First-principles data

Compound, Symmetry, Case, measured, Method, Remark, Result
Ag3Zn, Cmce, -, -, RPBE, "relaxed again into space group I4/mmm, with a volume 8% larger than its try's", Ead of H using RPBE 0.30 eV; RPBE Ead(OH) 0.27 eV; energy of adsorption of H minus that of OH using the Hammer–Hansen–Nørskov revised PBE (RPBE) functional 0.03 eV
Sn₄Ga₈Mg₄AsN₁₅, No. 8, (311) surface plane, -, r²SCAN, may be polar, surface formation energy 1.53 J m-2
TaHfC₂, No. 166, -, -, "RPA on RPBE's orbitals, for r2SCAN's lowest face", -, surface energy γ (RPA) 2.06 J m-2
Ir₂Y₆O, No. 14, -, -, r²SCAN, -, volume 23.6 A^3/atom
orthorhombic Cu₃Ge, -, (001) surface plane, -, the study of adsorption in HSE06+D4 (starting from r2SCAN's structures), -, ΔE_ads of S (HSE06-D4) -0.95 eV
ZnPtHf, No. 62, (100) surface plane, -, r²SCAN, -, work function 4.41 eV
Sn₇Zn₈Cu₁₆CS₃₂, No. 8, -, -, r2SCANh, -, net spin moment 0.00 μ_B/atom
CoSbSe, P2/m, -, -, r²SCAN, -, net spin moment 0.07 μ_B/atom
Sb₂PSe₂, No. 12, -, -, r2SCAN+D4, -, modulus of rigidity (G) 20 GPa; modulus of elasticity 49 GPa
SrPdGa3, Cmcm, -, -, LDA, -, bulk elastic modulus 84 GPa
Al₅Mg₃Ba₄, No. 194, -, -, r2SCAN+rVV10, with most of the surface rearranged, contribution of {0001} to the surface area of the equilibrium crystal shape (ECS) 11.7 %
Ir₈As₂₃Se, No. 6, (010) surface plane, -, r²SCAN, -, work function 5.16 eV
Ni₂Fe₇, No. 164, interstitial boron (Bᵢ), -, r²SCAN, -, binding energy of a single interstitial B atom -1.29 eV; volume change on inserting one B atom 8.2 Å3; M_tot(host cell + one B atom) − M_tot(host cell) -1.43 μ_B
Bi₂Se₃O₉, No. 62, -, "Bi2Se3O9 (P21/c): volume = 15.25 Å³/atom (293 K, diffraction)", r²SCAN, -, volume 15.7 A^3/atom
Ag2CuAsTe4, I-4, -, -, r2SCAN+rVV10, -, formation energy per atom 0.00 eV/atom
ordered Hf₀.₅Zr₀.₅N, No. 166, temperature: 1600, -, "PET-MAD, by classical dynamics", -, "mean CLTE, 300 K to 1600 K (MD, universal potential) 8.4 10⁻⁶/K"